HfSnSSe<sub>3</sub> (P3m1), Te replacing S, 1 in every 4 substituted by r2SCAN+rVV10 => calculated largest energy gap near the Fermi level 0.675 eV, calculated occupied-unoccupied gap 0.675 eV
K<sub>4</sub>IrO<sub>4</sub> (I4/m), neutral Ir self-interstitial, cell size N<sub>atoms</sub> = 36 by DFT (PBEsol) => calculated largest energy gap near the Fermi level 0.263 eV, calculated occupied-unoccupied gap 0.025 eV
TlGeI<sub>3</sub> (Cmcm) by DFT (PBEsol) => calculated largest energy gap near the Fermi level 1.533 eV, calculated occupied-unoccupied gap 1.533 eV
In<sub>2</sub>GaAlO<sub>6</sub> (P-6m2), Cd replacing Al, 1 in every 4 substituted by HSE06 hybrid DFT => calculated largest energy gap near the Fermi level 2.182 eV, calculated occupied-unoccupied gap 0.404 eV, M<sub>tot</sub> per cell 1 μB, maximum local spin moment 0.223 μB
MgCdSe2 (P3m1) by PBEsol+D3(BJ) => calculated largest energy gap near the Fermi level 1.252 eV, calculated occupied-unoccupied gap 1.252 eV
CdTe (P3m1) by HSE06@PBE => calculated largest energy gap near the Fermi level 1.354 eV, calculated occupied-unoccupied gap 1.354 eV [measured: CdTe (cubic, F-43m): band gap = 1.44 eV (direct)]
B<sub>2</sub>Te<sub>5</sub> (I4/m) by DFT (PBE) => calculated largest energy gap near the Fermi level 0.869 eV, calculated occupied-unoccupied gap 0.869 eV
ScGa2AlN4 (P3m1) by HSE06 hybrid DFT => calculated largest energy gap near the Fermi level 3.576 eV, calculated occupied-unoccupied gap 3.576 eV
LiAlO<sub>2</sub> (P4<sub>1</sub>2<sub>1</sub>2), neutral Al vacancy, cell size N<sub>atoms</sub> = 32 by HSE06@PBE => calculated largest energy gap near the Fermi level 4.082 eV, calculated occupied-unoccupied gap 1.260 eV, M<sub>tot</sub> per cell 3 μB, maximum local spin moment 0.372 μB
thiogallate-type CdAl<sub>2</sub>S<sub>4</sub> by DFT-LDA => calculated largest energy gap near the Fermi level 2.699 eV, calculated occupied-unoccupied gap 2.699 eV [measured: band gap = 3.82 eV (single crystal, 295 K, transmittance and reflectance)]
WMoS<sub>3</sub>Te (P3m1) by r2SCAN+rVV10 => calculated largest energy gap near the Fermi level 0.547 eV, calculated occupied-unoccupied gap 0.547 eV
SiO<sub>2</sub> (P1), neutral O vacancy (site 4 of 8), cell size N<sub>atoms</sub> = 24 by vdW-DF-C09 => calculated largest energy gap near the Fermi level 4.788 eV, calculated occupied-unoccupied gap 4.788 eV [measured: undoped SiO2 (amorphous, fused silica): band gap = 9.0 eV (298 K)]
Janus SnSSe (P3m1), neutral S vacancy, cell size N<sub>atoms</sub> = 27 by HSE06@PBE => calculated largest energy gap near the Fermi level 0.856 eV, calculated occupied-unoccupied gap 0.856 eV [measured: SnSSe (alloy, P-3m1): band gap = 1.59 eV (nanostructure, diffuse reflectance)]
calcite LuBO<sub>3</sub> (R-3c) by HSE06@PBE => calculated largest energy gap near the Fermi level 7.148 eV, calculated occupied-unoccupied gap 7.148 eV
W<sub>3</sub>MoSSe<sub>7</sub> (P3m1), Br replacing Se (site 7 of 7), 1 in every 28 substituted by DFT-LDA => calculated largest energy gap near the Fermi level 0.514 eV, calculated occupied-unoccupied gap 0.000 eV
Bi<sub>2</sub>Sb<sub>2</sub>S<sub>3</sub>Te<sub>3</sub>, Pb replacing Sb (site 1 of 2) in a sheet, 1 in every 4 substituted by PW91 => calculated largest energy gap near the Fermi level 0.664 eV, calculated occupied-unoccupied gap 0.000 eV
GeSi2N4 (R3m), C substituting for N (site 3 of 4), 1 in 16 by r2SCANh => calculated largest energy gap near the Fermi level 1.814 eV, calculated occupied-unoccupied gap 0.000 eV, M<sub>tot</sub> per cell 1 μB, maximum local spin moment 0.358 μB
ScSi<sub>2</sub>TaO<sub>8</sub> (I-4m2), neutral O vacancy (site 2 of 2), cell size N<sub>atoms</sub> = 36 by DFT-LDA => calculated largest energy gap near the Fermi level 1.720 eV, calculated occupied-unoccupied gap 1.720 eV
Sr3Sc2Cu2O5S2 (I4/mmm) by vdW-DF-C09 => calculated largest energy gap near the Fermi level 2.107 eV, calculated occupied-unoccupied gap 2.107 eV [measured: band gap = 3.11 eV (powder, diffuse reflectance)]
ScPb<sub>2</sub>TaO<sub>6</sub> (Amm2), In replacing Pb, 1 in every 8 substituted by r2SCANh (remark: doubtful) => calculated largest energy gap near the Fermi level 1.512 eV
perovskite KMgF<sub>3</sub> (Pm-3m), neutral Li interstitial, cell size N<sub>atoms</sub> = 40 by r2SCAN meta-GGA => calculated largest energy gap near the Fermi level 8.210 eV, calculated occupied-unoccupied gap 0.000 eV
Pb<sub>3</sub>ZrTi<sub>2</sub>O<sub>9</sub> (P4mm), Bi replacing Pb (site 3 of 3), 1 in every 6 substituted by DFT (PBE) => calculated largest energy gap near the Fermi level 2.067 eV, calculated occupied-unoccupied gap 0.000 eV
cristobalite-type BAsO<sub>4</sub> (I-4), P replacing As, 1 in every 5 substituted by PBE0@PBE => calculated largest energy gap near the Fermi level 7.493 eV, calculated occupied-unoccupied gap 7.493 eV
ScInAl<sub>2</sub>O<sub>6</sub> (R3), Ge replacing Al (site 1 of 2), 1 in every 8 substituted by r2SCAN meta-GGA => calculated largest energy gap near the Fermi level 3.505 eV, calculated occupied-unoccupied gap 0.000 eV